| Crystal | Symmetry | System | Theory | Volume per atom [Å^3/atom] | observed |
|---|---|---|---|---|---|
| rhombohedral CuGeBr3 | R-3c | - | vdW-DF-cx | 27 | - |
| YHSe | P63/mmc | - | DFT (PBE) | 17 | - |
| CuMn2F6 | Cmc21 | - | r²SCAN+U | 11 | - |
| hexagonal Nb2VCo | P-6m2 | - | r2SCAN meta-GGA | 15 | - |
| rhombohedral EuMgS2 | R-3m | - | DFT (PBE) | 22 | - |
| rhombohedral KAl(CO3)2 | R-3m | spin-unpolarized | r2SCAN meta-GGA | 11 | - |
| trigonal bismuth oxysulfide (Bi2O2S) | P-3m1 | - | r²SCAN+rVV10 | 18 | - |
| hexagonal NdVGe3 | P63/mmc | - | r2SCAN meta-GGA | 19 | - |
| orthorhombic K3Au5Tl | Imma | - | r2SCAN meta-GGA | 26 | volume 25.82 Å³/atom (293 K, diffraction) |
| Sr3MgTa2O9 | P-3m1 | - | r2SCAN meta-GGA | 13 | - |
| orthorhombic Cs2TiCl4 | Cmcm | - | r2SCAN meta-GGA | 33 | - |
| monoclinic strontium manganate(VI) (SrMnO4) | P21/c | - | r²SCAN+U | 14 | - |
| orthorhombic SrSbO2I | Cmcm | - | HSE06 hybrid DFT | 22 | - |
| Rb2NaMnO4 | P21/m | - | r²SCAN+U | 17 | volume 17.55 Å³/atom (293 K, diffraction) |
| Ni4Zn3Si | Im-3m | - | r2SCAN meta-GGA | 11 | - |
| orthorhombic BeHF | Cmc21 | - | r²SCAN+rVV10 | 9 | - |